Calculated properties

Task: estimate the GGA-PBE result for WTeO6 in P2_1/c.
Answer: ΔE (vs. P4mm phase) -66.30 meV/atom

Task: estimate the GGA-PBEsol result for GeCS4 in I-4 (same cell size and shape as GeSiS4).
Answer: lowest zone-center optical phonon frequency (negative if imaginary) 96.91 cm^-1, orientationally averaged electronic relative permittivity εr,∞ 6.493 and n_avg (long-wavelength limit, mean over directions) 2.548

Q: What does rVV10 give for WTaSe3Te in P3m1?
A: The volume is 23.4 Å³ per atom.

In the lab, unstrained AlN (2H, P63mc) shows a band gap of 6.2 eV (direct).
Task: estimate the HSE06@PBE result for AlN (under uniaxial strain of +0.8% in the [11-20] direction).
Answer: calculated minimum direct band gap 5.477 eV

Task: estimate the SevenNet-l3i5 (machine-learned potential) result for rocksalt SnSe (+1.6% (001) biaxial strain, out-of-plane dimension fixed).
Answer: strain energy per atom 5.321 meV/atom and average of the two in-plane principal stresses (tension taken as positive) 1.832 GPa

Q: What does GGA-PBEsol give for ordered Ba0.5Sr0.5ZrO3 in Amm2 (remark: doubtful: the cells may differ in a second way, such as a distortion that only some of them made, so their differences needn't come from the stated change)?
A: The calculated Eg is 3.21 eV.

Experimentally, Se (P21/c) has a volume of 29.25 Å³/atom (150 K, diffraction).
Task: estimate the vdW-DF2 result for Se in Pmma.
Answer: volume 26.8 Å³ per atom

Task: estimate the GGA-PBE result for LiLaRu2O6 in P4/mmm (at 20 GPa).
Answer: volumetric change -8.681 %